We ran PBE0 on orthorhombic perovskite HfO3Sr in Pnma, no. 62 and found that its lattice constant a is 5.801 Å, its lattice constant b is 8.166 Å and its lattice constant c is 5.764 Å. As measured, HfO3Sr (Pnma) has a = 4.069 Å (perovskite, on the paper's own axes).

When cubic F2Hg is calculated with r²SCAN-L, the theoretical band gap is 1.2 eV.

When B3Ni4 in Pnma, no. 62 is calculated with HSEsol, the volume is 8 Å³/atom. In the lab, it shows a volume of 8.36 Å³/atom (diffraction).

We ran DFT (PBEsol) on Heusler MnNi2Sn in Fm-3m, no. 225 and found that its lattice constant a is 5.961 Å. In the lab, it shows a = 6.052 Å (L2_1).

We ran vdW-DF2 on Zn3P2S8 in P-4n2 and found that its volume is 23 Å³/atom. Experiment gives it a volume of 21.31 Å³/atom (diffraction).

We ran vdW-DF2 on HKO in P2_1/c, no. 14 and found that its formation energy is -1.5 eV/atom. In the lab, HKO (P21/m) shows a formation enthalpy of -424.7 kJ/mol (298 K).

When brown phase BaCuNd2O5 is calculated with HSE06+D3, the formation energy is -2.8 eV/atom.

We ran revPBE+D3 on Mo5Ge3 in P63/mcm and found that its lattice constant a is 7.343 Å and its lattice constant c is 5.056 Å.

We ran r²SCAN+U on lithiophilite (LiMnO4P) and found that its volume is 11 Å³/atom. Measurements on it find a volume of 10.81 Å³/atom (diffraction).

We ran DFT (PBEsol) on zircon-type O4PTb and found that its formation energy is -3.1 eV/atom. Experimentally, it has a formation enthalpy of -1969 kJ/mol (powder, 298.15 K, oxide-melt solution calorimetry).

We ran LAK on Na3Si17 in Fd-3m, no. 227 and found that its longitudinal speed of sound is 8.23 km/s, its transverse speed of sound is 4.86 km/s and its Debye temperature is 590 K. Measurements on it find a Debye temperature of 575 K (type-II clathrate, calorimetric, heat capacity).

When NaLuS2 in R-3m is calculated with DFT (PBEsol), the lattice constant a is 3.850 Å and the lattice constant c is 19.756 Å. Measurements on it find a = 3.887, c = 19.706 Å (293 K, diffraction).

When vacancy-ordered layered perovskite Bi2Br9Cs3 is calculated with HSE06, corrected for spin-orbit coupling, the formation energy is -1.3 eV/atom.

We ran MS2 on Cl3Ga in C2/m, no. 12 and found that its formation energy is -1.2 eV/atom. In the lab, it shows a formation enthalpy of -525 kJ/mol, or -1.36 eV/atom (298 K, thermochemical tables).

We ran MS2 on anduoite (As2Ru) and found that its volume is 16 Å³/atom. In the lab, it shows a volume of 16.61 Å³/atom (diffraction).

When Bi2Mo3O12 in P21/c is calculated with HSE06+D3 (remark: D3 may have made this false), the theoretical least direct gap is 3.78 eV. In experiments on it, the band gap is 2.88 eV.